We ran PBE on BaAg2Se2 (I4/mmm) and found that its cell volume per atom is 25.5 Å^3/atom.
When BAlN2 (No. 156) is calculated with HSE06@PBE, the calculated band gap is 5.01 eV.
When Ta3Nb2VN6 (No. 143) ((0001) biaxial strain, ε = +2.4%) is calculated with r2SCAN, the unit-cell edge length a is 5.295 angstrom, the c-axis length is 5.676 angstrom, the calculated density is 10.40 g/cm^3, the mean distance to the closest neighbouring atom is 2.098 angstrom, the shortest bond length from Nb to its first coordination sphere is 2.077 angstrom and the distance from Nb to its farthest first-shell neighbor is 2.179 angstrom.
When orthorhombic yttrium chromite ((001) biaxial strain, ε = +3%) is calculated with PBEsol (remark: not the ground state), the unit-cell edge length a is 5.691 angstrom, the unit-cell edge length b is 7.715 angstrom, the c-axis length is 5.044 angstrom, the calculated density is 5.665 g/cm^3, the mean distance to the closest neighbouring atom is 2.040 angstrom and the shortest bond length from O to its first coordination sphere is 1.987 angstrom. Measurements on YCrO3 (orthorhombic perovskite, Pnma) find a = 5.519, b = 7.521, c = 5.232 Å (12 K, Pnma setting, neutron powder diffraction, on the paper's own axes). Measurements on unstrained YCrO3 (perovskite, Pnma) find a density of 5.746 g/cm³ (from unit-cell volume).
We ran PBEsol on HfZn2Ge (No. 123) and found that its formation energy per atom is -0.34 eV atom⁻¹.
When Ca7La (No. 187) (biaxially strained by -3% in the (0001) plane, cell otherwise fixed) is calculated with r2SCAN, the mean distance to the closest neighbouring atom is 3.785 angstrom, the shortest bond length from La to its first coordination sphere is 3.803 angstrom and the distance from La to its farthest first-shell neighbor is 3.867 angstrom.
When In2CO (No. 166) is calculated with SevenNet-l3i5 (machine-learned potential), the compression modulus is 105 GPa.
We ran rev-vdW-DF2 on ordered MoSe1.25S0.75 (No. 8) (-0.5% [010] uniaxial strain) (remark: doubtful) and found that its effective mass of electrons is 0.62 m_e.
We ran LDA on Co2PtPd3Ni6 (No. 25) and found that its mean density of states in a window of roughly ±0.4 eV centred on EF is 1.487 states/eV per atom, its degree of spin polarisation around EF is -64.36 % and its largest local spin magnetic moment μ_spin is 1.862 μB.
When ordered Hf0.25Zr0.75C (No. 221) (-1% [111] uniaxial strain) is calculated with PBEsol, the mean density of states in a window of roughly ±0.2 eV centred on EF is 0.132 states/eV per atom, the energy relative to the unstrained structure is 1.654 meV per atom and the uniaxial stress (tension positive) is -3.948 GPa.
When ordered Sr0.5Ca0.5O (No. 62) is calculated with rigid-ion Morse (force field), the cell volume per atom is 15.9 Å^3/atom.
We ran PBEsol on ordered Na0.5Li0.5H (No. 123) ((001) biaxial strain, ε = -1%) and found that its calculated Eg (direct) is 3.784 eV.
We ran r2SCAN on HfZrNb2O8 (No. 25) (remark: doubtful: it includes the strain energy of another functional's geometry) and found that its formation energy per atom is -3.09 eV atom⁻¹.
We ran GFN1-xTB (tight binding) on fluorite-type cobalt disilicide (No. 225) (remark: without LO-TO splitting) and found that its highest phonon wavenumber at q = 0 (without LO–TO splitting) is 337 cm^-1.
When a 2D sheet of SnPt2S2Te3Se (-1.2% uniaxial strain along the shortest lattice vector) is calculated with PBEsol, the calculated band gap is 1.13 eV.
We ran PBEsol on tetragonal lead titanate and found that its cell volume per atom is 12.7 Å^3/atom. Experiment gives PbTiO3 (P4mm) a volume of 12.68 Å³/atom (298 K, diffraction).
We ran PW91 on ordered Ta0.5Nb0.5Co2 (No. 164) and found that its mean density of states in a window of roughly ±0.4 eV centred on EF is 1.480 states/eV per atom, its degree of spin polarisation around EF is -7.68 % and its largest local spin magnetic moment μ_spin is 0.680 μB.
We ran RPBE on Cr2PCl (No. 160) and found that its largest local spin magnetic moment μ_spin is 3.773 μB.
When Ga2AlN3 (No. 156) is calculated with PBE, the cell volume per atom is 11.4 Å^3/atom.
When TiCo (No. 221) ((001) biaxial strain, ε = +0.75%) is calculated with PBEsol, the cell volume per atom is 12.7 Å^3/atom.
We ran PBEsol on BaZrO3 (I4/mcm) (remark: doubtful) and found that its hole effective mass mh* harmonically averaged over directions is 1.168 m_e.
When ZnHfO3 (R3c) is calculated with TPSS, the formation energy per atom is -2.68 eV atom⁻¹.
We ran PBEsol on AlB2-type scandium diboride (No. 191) (under 3 GPa pressure) and found that its cell volume per atom is 9.7 Å^3/atom. Measurements on ScB2 (P6/mmm) at ambient pressure find a volume of 10.08 Å³/atom (diffraction).
We ran PBEsol on rutile tin dioxide (initial symmetry Pnnm) and found that its cell volume per atom is 12.2 Å^3/atom. Measurements on SnO2 (P42/mnm) find a volume of 11.91 Å³/atom (diffraction).